Task: estimate the r2SCAN+rVV10 result for O9S2Sb2 (space group C2, no. 5).
Answer: volume per atom 16.1 A^3/atom
Experimentally, O9S2Sb2 (P41212) has a volume of 14.23 Å³/atom (diffraction).

Task: estimate the r²SCAN result for Ge3Mg2Mn3 (space group P63/mcm, no. 193).
Answer: volume per atom 17.8 A^3/atom

Task: estimate the GGA-PBE result for IrMo6Si (space group Pm-3, no. 200).
Answer: rigidity modulus 132 GPa and E 339 GPa

Task: estimate the r2SCANh result for F2Pb (space group P4/nmm, no. 129).
Answer: net spin moment 0.00 μB/atom

Task: estimate the GGA-PBE result for CrNbO4 (space group Pnc2).
Answer: net spin moment 0.50 μB/atom

Task: estimate the GGA-PBE result for Cr2KO4 (space group C2/m, no. 12).
Answer: net spin moment 0.71 μB/atom

Task: estimate the r2SCAN+U result for NaFe2O3 (space group C2).
Answer: volume per atom 10.6 A^3/atom
Experimentally, NaFe2O3 (P-3m1) has a volume of 10.42 Å³/atom (diffraction).

Q: What does r²SCAN give for HfPTa (space group Pnma, no. 62)?
A: The rigidity modulus is 109 GPa and the E is 276 GPa.

Q: What does r²SCAN give for GdH6K2Re (space group Fm-3m, no. 225)?
A: The net spin moment is 0.70 μB/atom.

Q: What does r2SCAN+U give for Co2Li3O11P3 (space group P1, no. 1)?
A: The volume per atom is 11.8 A^3/atom.

Q: What does r²SCAN give for L21 Au2CeIn?
A: The rigidity modulus is 17 GPa and the E is 48 GPa.

Q: What does r²SCAN give for layered LiMoO2 (space group R-3m, no. 166)?
A: The ρ_calc is 6.30 g/cm3, the E_compound − E_competing phases is 103 meV atom⁻¹, the cohesive energy is 5.23 eV/atom and the density of states at the Fermi level is 0.23 per eV per atom.

Q: What does r2SCAN+rVV10 give for BiPtSe (space group P-3m1)?
A: The calculated bandgap energy is 0.00 eV.
Experiment gives BiPtSe (pyrite type) a band gap of 0 eV (a metal, no gap).

Q: What does r²SCAN give for Cr4ScZr (space group P-3m1, no. 164)?
A: The volume per atom is 17.4 A^3/atom.

Task: estimate the HSE06 result for Ba2HfO6Th (space group I4/m, no. 87).
Answer: calculated bandgap energy 5.67 eV

Q: What does r2SCAN+rVV10 give for chalcopyrite AgInSe2 (space group I-42d, no. 122)?
A: The ρ_calc is 5.72 g/cm3, the E_compound − E_competing phases is -18 meV atom⁻¹ and the cohesive energy is 3.30 eV/atom.
In experiments on it, the density is 5.82 g/cm³ (chalcopyrite, 298 K) and the cohesive energy is 3.122 eV per atom (mass spectrometry).

Task: estimate the r²SCAN result for Ge2IrLaSn (space group I4mm, no. 107).
Answer: calculated bandgap energy 0.00 eV

Q: What does r2SCAN+U give for Cl3LiMn (space group R3c, no. 161)?
A: The calculated smallest valence-to-conduction band separation at the same k-point is 4.79 eV.

Q: What does r²SCAN give for Cr5CsS6Te2 (space group C2/m, no. 12)?
A: The net spin moment is 1.07 μB/atom.

Task: estimate the r2SCAN+U result for Bi3Fe4LaO12 (space group R3, no. 146).
Answer: ρ_calc 7.91 g/cm3 and E_compound − E_competing phases 17 meV atom⁻¹

Task: estimate the r²SCAN result for BrClEu2F2 (space group P21/m, no. 11).
Answer: calculated smallest valence-to-conduction band separation at the same k-point 1.39 eV

Task: estimate the diffusion Monte Carlo on cohesion (with LDA's fixed nodes) result for brownmillerite-type Al2Ca2O5.
Answer: DMC cohesive energy 6.08 eV/atom

Q: What does r²SCAN give for HfZr2O (space group C2221)?
A: The ρ_calc is 8.85 g/cm3, the E_compound − E_competing phases is 10 meV atom⁻¹, the cohesive energy is 6.64 eV/atom and the density of states at the Fermi level is 0.62 per eV per atom.

Q: What does G0W0 from r2SCAN, before the exciton give for Cs2NaVTe4 (space group C2)?
A: The calculated G₀W₀ quasiparticle gap (excitonic effects neglected) is 1.79 eV.

Q: What does HSE06+D3 give for antifluorite Be2C?
A: The volume per atom is 6.4 A^3/atom.
Measurements on it find a volume of 6.77 Å³/atom (diffraction).

Q: What does r²SCAN give for GdLuSSe (space group R3m, no. 160)?
A: The highest magnetic moment on any atom is 7.04 Bohr magnetons, the magnetic polarization J is 0.00 T, the spin polarization ratio at the Fermi energy (absolute value) is 0.0 % and the E(lowest non-FM order) − E(FM) is -17 meV per magnetic atom.

Task: estimate the GGA-PBE result for Cl4MnNi (space group P2/m, no. 10).
Answer: ρ_calc 2.81 g/cm3 and cohesive energy 3.28 eV/atom

Task: estimate the r2SCAN+rVV10 result for rock-salt PY (space group Fm-3m, no. 225).
Answer: volume per atom 22.7 A^3/atom
When it is measured, the volume is 22.69 Å³/atom (diffraction).

Task: estimate the r2SCAN+U+rVV10 result for F4Fe (space group Fdd2, no. 43).
Answer: heat of formation -2.08 eV/atom

Q: What does HSE06 give for FLuO (space group Pca21, no. 29)?
A: The calculated smallest valence-to-conduction band separation at the same k-point is 6.43 eV, the ρ_calc is 8.85 g/cm3 and the E_compound − E_competing phases is 15 meV atom⁻¹.

Q: What does LDA against the same mixture give for C5MoTa4 (space group I4/m, no. 87) (compare: mixture)?
A: The energy above the competing phase assemblage in the local-density approximation is 60 meV atom⁻¹.

Q: What does r²SCAN give for AsCsRb2 (space group Fm-3m, no. 225)?
A: The calculated smallest valence-to-conduction band separation at the same k-point is 1.37 eV.